Compound  Space group  System  Theory  Remark  Magnetic moment per atom [μB/atom]  experiment
B2 FeCo  -  -  mBEEF  -  2.39  saturation moment per atom = 2.42 μB (ordered alloy)
GdKSSe  R3m, no. 160  -  r2SCAN  -  1.75  -
Sr3TiFe2O9  P4/mmm  -  WC  -  0.45  -
DyCd3  Fm-3m, no. 225  -  PBEsol  not the ground state  1.16  -
AuV  Pm-3m, no. 221  -  r2SCAN  -  1.33  -
Sn4VS10  P-3m1, no. 164  at the lattice parameters of VSn4Se10  rVV10  -  0.07  -
Ni3Co4Pt3  P3m1  -  PBEsol  -  1.01  -
Ga2CoO6  Pnnm, no. 58  at the lattice parameters of IrGa2O6  HSE06  -  0.33  -
Pt2PdFe4Mn  Pmmm, no. 47  -  r2SCAN  -  2.12  -
infinite-layer NiPrO2  -  -  PBEsol+U+SOC  -  0.46  -
InZnNi6  P-6m2, no. 187  in the ferromagnetic phase  WC  -  0.18  -
Pt5Cr3  P4/mmm, no. 123  -  r2SCAN+rVV10  -  1.21  -
FeNi2B  Pnma  +0.5% biaxial strain in the (001) plane  PBEsol  -  0.68  -
C10H24N2NiO6  C2, no. 5  at a pressure of 4 GPa  HSE06  -  0.05  -
NbMnSr2O6  I4/m, no. 87  -  LAK  -  0.40  -
AlIrU  P-62m, no. 189  -  PBEsol+SOC  -  0.42  saturation moment per atom = 0.32 μB (magnetization)
CrAlF6  Fm-3m  -  r2SCAN  -  0.38  -
Co4W  I4/m, no. 87  -  PBEsol  -  0.69  -
MnPtNi2N  P4/mmm  spins up-up-down  LDA  -  0.23  -
PbFeCaSrO6  F-43m, no. 216  -  HSE06  -  0.40  -
GaZnCo2Pt2Hf2  P-4m2, no. 115  -  r2SCAN  -  0.38  -
Co6RhRu3  P3m1, no. 156  [1-100] axis strained by +4.5%, remaining dimensions unchanged  HSE06  -  1.54  -
GaCuDy2  P4/mmm, no. 123  uniaxially strained by -0.75% along [001]  PBEsol+SOC  not the ground state  2.30  -
Pd2Pt2Co  I4/mmm, no. 139  -  v2-sregTM  -  0.60  -
RbMnS2  I-4m2  on the lattice of RbMnSe2  PBEsol  -  1.00  -
ordered MnSe0.5Te0.5  P3m1, no. 156  -  PBEsol  not the ground state  2.45  -
MnMg2Br6  R-3, no. 148  -  PBEsol+SOC  -  0.56  -
MgMnIrPt  F-43m  -  LDA (VWN)  not the ground state  1.02  -
Sc2MnAuC  P4/mmm  -  HSE03  not the ground state; doubtful  0.66  -
Al3FePt2Hf3  P-62m, no. 189  -  PBEsol  -  0.10  -
Ni2Fe7  P-31m, no. 162  -  LDA  -  2.08  -
B2 AuTi  Pm-3m, no. 221  at a pressure of 2.5 GPa  MS0  doubtful  0.54  -